Computed values

Q: What does PBEsol give for MoP (space group P6_3/mmc)?
A: The density of states N(E) averaged over approximately EF ± 0.2 eV is 0.827 states/eV per atom and the average Fermi velocity is 4.848 10⁵ m/s.

Q: What does PBEsol give for Nb2HfN3 (space group P-3m1)?
A: The density of states N(E) averaged over approximately EF ± 0.2 eV is 0.423 states/eV per atom.

Task: estimate the LDA result for PbGe2 (space group P-3m1).
Answer: density of states N(E) averaged over approximately EF ± 0.2 eV 0.103 states/eV per atom, shear modulus (VRH average) 31.34 GPa, E_VRH 78.51 GPa, C11 98.46 GPa, C12 31.42 GPa and C13 27.32 GPa

Task: estimate the PBEsol result for MoNb (space group Cmmm).
Answer: density of states N(E) averaged over approximately EF ± 0.2 eV 0.598 states/eV per atom, average Fermi velocity 7.846 10⁵ m/s, shear modulus (VRH average) 84.63 GPa, E_VRH 226.3 GPa, Hill-averaged Poisson ratio 0.337 and longitudinal wave velocity of the polycrystalline aggregate 5.979 km/s

Task: estimate the LDA result for NiCo2Si6 (space group P-3m1) (under an applied pressure of 16 GPa).
Answer: density of states N(E) averaged over approximately EF ± 0.2 eV 0.204 states/eV per atom

Task: estimate the PBE result for PtNi (space group R-3m).
Answer: density of states N(E) averaged over approximately EF ± 0.2 eV 1.426 states/eV per atom, average Fermi velocity 3.399 10⁵ m/s, near-EF spin polarization -63.74 % and maximum atom-resolved spin moment 0.786 Bohr magnetons
Experiment gives Ni0.5Pt0.5 (alloy, Fm-3m) an ordered moment of 0.28 μB (for Ni, magnetic diffuse neutron scattering).

Q: What does PBE+D3(BJ) give for CdNSe3 (space group C2/m) (in the ZnNSe3 lattice)?
A: The density of states N(E) averaged over approximately EF ± 0.2 eV is 0.309 states/eV per atom.

Q: What does PBE give for In3Lu (space group Pm-3m)?
A: The density of states N(E) averaged over approximately EF ± 0.2 eV is 0.412 states/eV per atom, the shear modulus (VRH average) is 22.87 GPa, the E_VRH is 60.03 GPa, the C11 is 81.17 GPa, the C12 is 39.42 GPa and the C44 is 24.31 GPa.

Task: estimate the PBE result for LaFe2P2 (space group I4/mmm) (at 2.5 GPa).
Answer: density of states N(E) averaged over approximately EF ± 0.2 eV 0.687 states/eV per atom

Q: What does PBE give for CrHfBa2O6 (space group P4/mmm)?
A: The density of states N(E) averaged over approximately EF ± 0.2 eV is 0.386 states/eV per atom, the near-EF spin polarization is 100 % and the maximum atom-resolved spin moment is 1.945 Bohr magnetons.

Task: estimate the WC result for C15 Cr2Nb (space group Fd-3m) (biaxial ε∥ = +1%, (001) plane).
Answer: density of states N(E) averaged over approximately EF ± 0.2 eV 1.116 states/eV per atom

Q: What does TPSS give for InZr2Se3 (space group P-3m1)?
A: The density of states N(E) averaged over approximately EF ± 0.2 eV is 0.581 states/eV per atom.

Task: estimate the PBE+rVV10L result for CdSiSeTe2 (space group R3m) (biaxial ε∥ = -2.4%, (0001) plane) (remark: doubtful: the k-mesh, or the interpolation on it, may be too coarse).
Answer: density of states N(E) averaged over approximately EF ± 0.2 eV 0.434 states/eV per atom

Task: estimate the PBE result for a freestanding sheet of TaHfSe2Te2 (εxx = +4%, other strain components zero, x ∥ shortest lattice vector).
Answer: density of states N(E) averaged over approximately EF ± 0.2 eV 0.480 states/eV per atom

Task: estimate the LDA result for Sn2Si2CGe3 (space group R3m).
Answer: density of states N(E) averaged over approximately EF ± 0.2 eV 0.193 states/eV per atom

Task: estimate the PBE result for MnP-type FeP (space group Pnma) (remark: doubtful).
Answer: density of states N(E) averaged over approximately EF ± 0.2 eV 0.210 states/eV per atom

Task: estimate the LDA result for PtTaSe4 (space group P2/m).
Answer: density of states N(E) averaged over approximately EF ± 0.2 eV 0.553 states/eV per atom

Q: What does LDA give for Ag2La (space group P6/mmm)?
A: The density of states N(E) averaged over approximately EF ± 0.2 eV is 0.831 states/eV per atom and the average Fermi velocity is 4.289 10⁵ m/s.

Task: estimate the LDA result for InCuPd (space group P3m1).
Answer: density of states N(E) averaged over approximately EF ± 0.2 eV 0.363 states/eV per atom and average Fermi velocity 8.346 10⁵ m/s

Q: What does PBEsol give for Y2TiCoO6 (space group Fm-3m)?
A: The density of states N(E) averaged over approximately EF ± 0.2 eV is 0.250 states/eV per atom, the near-EF spin polarization is 77.95 % and the maximum atom-resolved spin moment is 0.740 Bohr magnetons.

Task: estimate the LDA result for TiZrSi2 (space group Pmmm).
Answer: density of states N(E) averaged over approximately EF ± 0.2 eV 0.508 states/eV per atom and average Fermi velocity 4.706 10⁵ m/s

Task: estimate the rev-vdW-DF2 result for ReB2-type RuB2.
Answer: density of states N(E) averaged over approximately EF ± 0.2 eV 0.342 states/eV per atom

Task: estimate the r2SCAN result for CdIr4 (space group R-3m) (biaxial ε∥ = +1.5%, (0001) plane).
Answer: density of states N(E) averaged over approximately EF ± 0.2 eV 0.905 states/eV per atom, strain energy 12.27 meV atom⁻¹ and half-trace of the in-plane stress tensor (compression negative) 8.367 GPa

Task: estimate the r2SCAN result for PtNi5 (space group P-3m1).
Answer: density of states N(E) averaged over approximately EF ± 0.2 eV 1.059 states/eV per atom, near-EF spin polarization -72.36 % and maximum atom-resolved spin moment 0.815 Bohr magnetons